Hf₉Ta₂NbO₃ (P3̄m1) was studied in PET-OMat-S (machine-learned potential), where its average volume per atom equals 17.6 Å³ per atom.

cubic MgZrF₆ was studied in GGA-PBEsol, where its average volume per atom equals 15.9 Å³ per atom.

Co₂PtNi (Pmma) (at 2 GPa) was studied in EAM (force field), where its average volume per atom equals 11.7 Å³ per atom.

K2PbI4 (Imma) was studied in HSE, where its average volume per atom equals 44.1 Å³ per atom.

Within MACE-MPA-0 (machine-learned potential), Nb₂CoTa₅ (Imm2) is found to have an average volume per atom of 17.3 Å³ per atom.

Within rMS-RPBEl, Hg₂ZnO₃ (Cmc2₁) is found to have an average volume per atom of 16.1 Å³ per atom.

Nb₂Co₃Al (Cmmm) was studied in MACE-MPA-0 (machine-learned potential), where its average volume per atom equals 13.6 Å³ per atom.

Within SevenNet-0 (machine-learned potential), Co₅Ni₂ (C2/m) is found to have an average volume per atom of 10.9 Å³ per atom.

PuCo₂ (Fd3̄m) was studied in LDA (remark: doubtful), where its average volume per atom equals 13.1 Å³ per atom. When it is measured, the volume is 14.55 Å³/atom (diffraction).

CdZn₄Se₃Te₂ (Cm) was studied in GGA-PBEsol, where its average volume per atom equals 25.5 Å³ per atom.

Mn₂Fe₃Pt₂Pd (Pmm2) was studied in HSE (remark: not the ground state), where its average volume per atom equals 14.6 Å³ per atom.

Within PET-OMAD-S (machine-learned potential), In₅AlP₄Sb₂ (Cm) is found to have an average volume per atom of 27.3 Å³ per atom.

Within GGA-PBEsol, CuZn₅ (Cmmm) is found to have an average volume per atom of 13.3 Å³ per atom.

Within TM, Mg₂SnZnO₄ (P2/m) (at 8 GPa) is found to have an average volume per atom of 10.7 Å³ per atom.

Within rev-vdW-DF2, PNO₂F₆ (C2/m) (remark: doubtful) is found to have an average volume per atom of 11.8 Å³ per atom.

Within r²SCAN, TiB₂ (R3̄m) is found to have an average volume per atom of 9.4 Å³ per atom. In experiments on TiB2 (P6/mmm), the volume is 8.55 Å³/atom (diffraction).

Within r²SCAN, Ru₂CoPt₄Ag (P4/mmm) is found to have an average volume per atom of 14.8 Å³ per atom.

PbSe₂ (Pnma) was studied in r²SCAN, where its average volume per atom equals 31.6 Å³ per atom.

KCdCO₃F (P6̄m2) was studied in SevenNet-l3i5+D3(BJ) (machine-learned potential), where its average volume per atom equals 14.3 Å³ per atom. Experimentally, it has a volume of 14.44 Å³/atom (293 K, diffraction).

Zr₂MoGe₂ (P4/mbm) (+2% biaxial strain in the (100) plane) was studied in r²SCAN, where its average volume per atom equals 18.2 Å³ per atom.

Within PET-OMat-S (machine-learned potential), Mn₂Rh₃Sb (P3̄m1) is found to have an average volume per atom of 15.2 Å³ per atom.

CsTl₂OCl (P4/mbm) was studied in GAM, where its average volume per atom equals 33.5 Å³ per atom.

Within SevenNet-l3i5 (machine-learned potential), NbRhCu₄ (F4̄3m) is found to have an average volume per atom of 12.9 Å³ per atom.

Within GGA-PBEsol, LaCoAlGa (Cmc2₁) is found to have an average volume per atom of 18.1 Å³ per atom.